Q: What does the learned potential PET-OMATPES, at its own relaxed structure and not DFT's give for V$_{2}$CuO$_{6}$ [I4$_{1}$22]?
A: The volume after relaxation with a machine-learning potential only is 33.73 Å^3/atom, the formation energy from geometry optimization with a machine learning interatomic potential alone is -1.960 eV atom⁻¹ and the ML-potential energy above competing phases at the potential's own optimised structure is 103 meV per atom.

Q: What does HSE06 give for LaSb$_{2}$O$_{5}$N [Cm]?
A: The heat of formation is -1.70 eV atom⁻¹.

Task: estimate the HSE06 result for AgLuOSe [Ibca].
Answer: theoretical E$_{g}$ (direct) 2.49 eV

Q: What does r2SCAN give for MnCuKS$_{2}$ [I$\bar{4}$m2]?
A: The degree of spin polarisation of a current flowing in the best direction is 0.0 %, the maximum altermagnetic spin splitting is 0.00 eV and the average altermagnetic spin splitting is 0.000 eV.

Task: estimate the r²SCAN+rVV10 result for SrCs$_{2}$ICl$_{3}$ [P4/nmm].
Answer: magnetization M 0.00 μB per atom

Q: What does r2SCAN give for BaFe$_{2}$P$_{2}$O$_{8}$ [P$\bar{1}$]?
A: The theoretical density is 4.56 g cm⁻³, the signed distance to the hull of all other phases (positive above) is -12 meV per atom and the cohesive energy of the solid is 5.55 eV atom⁻¹.

As measured, Na2SO3 (P-3) has a volume of 13.10 Å³/atom (diffraction).
Task: estimate the the RPA on the volume (on PBEsol's orbitals) result for Na2SO3 [P-3].
Answer: RPA equilibrium volume 13.06 Å^3/atom

Q: What does r²SCAN+U give for Cs$_{3}$NiO$_{6}$ [P$\bar{1}$]?
A: The atomic volume is 22.6 Å^3/atom.

Q: What does r²SCAN+rVV10 give for KCuCl2 [C2/m]?
A: The minimum optical phonon frequency at q = 0 is 74 cm⁻¹ and the frequency of the highest optical mode at the Γ point (LO–TO splitting included) is 400 cm⁻¹.

Task: estimate the PBE result for TmIr3B2 [P6/mmm].
Answer: heat of formation -0.68 eV atom⁻¹

Task: estimate the G0W0 with spin-orbit coupling result for BiZnO2I [P4mm].
Answer: theoretical E$_{g}$ 3.02 eV

Task: estimate the r2SCAN result for Ti4CN3 [Pm-3m].
Answer: theoretical density 5.30 g cm⁻³, cohesive energy of the solid 6.82 eV atom⁻¹ and DOS at the Fermi level 0.36 per eV per atom

Q: What does r²SCAN+U give for Fe$_{2}$SbO$_{6}$ [C2]?
A: The atomic volume is 10.7 Å^3/atom.

Measurements on Fe2NiO4 (inverse spinel, Fd-3m) find a density of 5.33 g/cm³ (powder).
Task: estimate the r²SCAN+U result for Fe$_{2}$NiO$_{4}$ [Pmma].
Answer: theoretical density 5.23 g cm⁻³

Task: estimate the r2SCAN result for Eu3(BO3)2 [R-3].
Answer: heat of formation -2.98 eV atom⁻¹

When AuI (P42/ncm) is measured, the density is 8.25 g/cm³ (293 K, pycnometry) and the cohesive energy is 501 kJ/mol (heats of formation).
Q: What does r²SCAN+rVV10 give for AuI [P4$_{2}$/ncm]?
A: The theoretical density is 8.43 g cm⁻³ and the cohesive energy of the solid is 2.66 eV atom⁻¹.